DFT results

Within DFT (r2SCAN), GaPt2CaGe (P4/nmm) is found to have an interband imaginary permittivity ε″ at 3 eV of 6.7 and an interband imaginary permittivity ε″ at 5 eV of 6.5. Within DFT (r2SCAN), HoAgS2 (P41212) is found to have a nearest-neighbour bond length d(Ag–S) of 2.50 Å and a nearest-neighbour bond length d(Ho–S) of 2.71 Å. Within r2SCAN+rVV10, LaY5Sb6 (C2/m) is found to have an elastic tensor component C46 of 20.0 GPa. RbEuAsS3 (P21/c) was studied in r2SCAN+rVV10, where its effective mass of electrons equals 1.80 m_0. Within DFT (r2SCAN), ReNbSi (Ima2) (remark: metallic, and in good metals electrons carry most of the heat) is found to have a ratio of bulk to shear moduli (K/G) of 2.26, a longitudinal wave speed c_L of 6.02 km/s, a shear-wave speed c_s of 3.17 km/s, a mean acoustic wave velocity of 3.55 km/s, a Debye temperature of 429 K and a minimal lattice thermal conductivity (k_min) of 1.1 W/(m·K). When ReNbSi (hexagonal ZrNiAl-type, P-62m) is measured, the Debye temperature is 331 K (calorimetric, heat capacity). Au4Sr3Sb2 (C2/m) was studied in r2SCAN+rVV10, where its cell volume per atom equals 27 Å³/atom. Within DFT (r2SCAN), PtScP (P-62m) is found to have a perceptual lightness L* of 74, a color coordinate a* of -2, a CIELAB yellow-blue coordinate b* of 1 and a CIELAB chroma C* of 2. Within r2SCAN+rVV10, GdCsSe2 (R-3m) is found to have a m_e* (DOS) of 0.97 m_0, an effective conduction band density of states (300 K) of 2.4e+19 per cm³, an E(next same-spin CB) − E(lowest CB) of 0.27 eV, an effective mass of holes of 0.84 m_0, a m_h* (DOS) of 1.6 m_0 and an effective density of states in the valence band at 300 K of 5e+19 per cm³. Ag2Mg2Ba (I4/mmm) was studied in DFT (r2SCAN), where its B_0 equals 38 GPa. Within DFT (r2SCAN), YAlIrO6 (P-31c) is found to have a ratio of bulk to shear moduli (K/G) of 2.19, a longitudinal wave speed c_L of 6.54 km/s, a shear-wave speed c_s of 3.48 km/s, a mean acoustic wave velocity of 3.89 km/s, a Debye temperature of 510 K and a minimal lattice thermal conductivity (k_min) of 1.5 W/(m·K). Within r2SCAN+U+rVV10, TiRbI3 (C2/m) is found to have a Curie–Weiss θ of 48 K. IrSc3Si3 (C2/m) was studied in DFT (r2SCAN), where its R(450 nm) equals 45 %, its R(550 nm) equals 42 %, its R(633 nm) equals 43 % and its R(650 nm) equals 43 %. Within r2SCAN+rVV10, AuNaRbAs (P2_1/m) is found to have an avg. Bader charge (Rb) of 0.73 e, an avg. Bader charge (Na) of 0.82 e, an avg. Bader charge (Au) of -0.51 e and an avg. Bader charge (As) of -1.03 e. RuZnTeO6 (P4_2nm) was studied in DFT (r2SCAN), where its size of the spin moment per ruthenium atom with spin-orbit interaction included equals 1.13 Bohr magnetons. FeCo2 (P-3m1) was studied in DFT (r2SCAN), where its cell volume per atom equals 11 Å³/atom. AgTi2S4 (Fd-3m) was studied in DFT (r2SCAN) (remark: metallic, and in good metals electrons carry most of the heat), where its ratio of bulk to shear moduli (K/G) equals 3.45, its longitudinal wave speed c_L equals 5.48 km/s, its shear-wave speed c_s equals 2.50 km/s, its mean acoustic wave velocity equals 2.82 km/s, its Debye temperature equals 312 K and its minimal lattice thermal conductivity (k_min) equals 0.80 W/(m·K).